DFT results

According to mBEEF, SnO2 in P42/nmc has a volume per atom of 11.4 Å³ per atom. Experiment gives SnO2 (P42/mnm) a volume of 11.92 Å³/atom (diffraction).

According to HSE06, chromium incorporated on the tungsten sublattice (3-fold site) in trigonal AlWNb2C2 in P3m1 (1 out of 8) (remark: doubtful: the cells may differ in a second way, such as a distortion that only some of them made, so their differences needn't come from the stated change) has a substitution energy E_sub of 1.03 eV.

At the HSE06 level, hafnium incorporated on the barium sublattice in rhombohedral TaLaBa2O6 in R-3 (doped with 25% hafnium) shows an average distance from the dopant site to its 3 nearest neighbors of 2.194 angstrom and a change in cell volume per atom of -4.954 %.

According to SCAN+rVV10, Lu substituting for Sn in Ti5Sn3 in P63/mcm (1 in 12) (remark: doubtful: it includes the strain energy of another functional's geometry) has a substitution energy E_sub of 2.75 eV.

According to r2SCAN, lead incorporated on the magnesium sublattice in orthorhombic Mg2C3 in Pnnm (1 out of 16) has a substitution energy E_sub of 3.57 eV.

At the HSE06 level, the (10-10) face of trigonal SnPb2S2Te in P-3m1 (film thickness 3.7 Å) (remark: doubtful: the cell's symmetry or starting geometry may have kept it from a lower structure) shows a CBM depth below vacuum of 3.51 eV.

According to BEEF-vdW, monoclinic GaPd6CaSr in Cm has a near-Fermi-level density of states (DOS, window half-width ≈ 0.4 eV) of 0.363 states/eV per atom and an excess enthalpy over a mechanical mixture of C2/m Ca2Pd6Ga and C2/m Sr2Pd6Ga of 3.150 meV atom⁻¹.

According to r²SCAN+rVV10, Ir substituting for Cu in spinel GeCu2O4 in I41/amd (1 in 8) (remark: doubtful: it includes the strain energy of another functional's geometry) has a substitution energy E_sub of 2.54 eV.

At the HSE06 level, a neutral tin-site vacancy (next to 12 Ag) in orthorhombic Sn3CuAg11Sb in Pmm2 (supercell size: 32 atoms) shows a near-Fermi-level density of states (DOS, window half-width ≈ 0.4 eV) of 0.248 states/eV per atom.

According to r2SCAN, magnesium incorporated on the vanadium sublattice in orthorhombic VNbO5 in Pnma (1 out of 4) has a net magnetic moment of the simulation cell (spin only) of 3 Bohr magnetons and a maximum site-projected spin moment of 0.941 Bohr magnetons.

At the HSE06 level, the (110) face of monoclinic ZnCaTeO5 in C2/c (film thickness 10.1 Å) shows a surface energy σ of 0.72 J/m².

According to r²SCAN+SOC, a neutral vanadium-on-niobium antisite in tetragonal WVNb2 in P4/mmm (32-atom supercell, referenced to the pure elements) (remark: not the ground state; doubtful: it includes the strain energy of another functional's geometry) has a defect formation energy of 0.15 eV.

At the HSE06 level, the (010) face of monoclinic Al3B2P4As in Cm (film thickness 3.6 Å) shows a valence band maximum below the vacuum level of 6.05 eV.

According to HSE06, the (110) face of tetragonal CuNiPd in I4mm (film thickness 3.7 Å) (remark: doubtful: the cells may be in different spin or electronic states, so their differences needn't come from the stated change) has a magnetic moment of 0.43 μB per atom.

According to PBEsol, a neutral antimony-site vacancy in rhombohedral Al7P4Sb3 in R3 (42-atom supercell, referenced to the pure elements) has a defect formation energy of 3.32 eV.

At the AM05 level, the (110) face of orthorhombic AuZr3C in Cmcm (film thickness 12.9 Å) (remark: doubtful: it includes the strain energy of another functional's geometry) shows a surface energy σ of 2.30 J/m².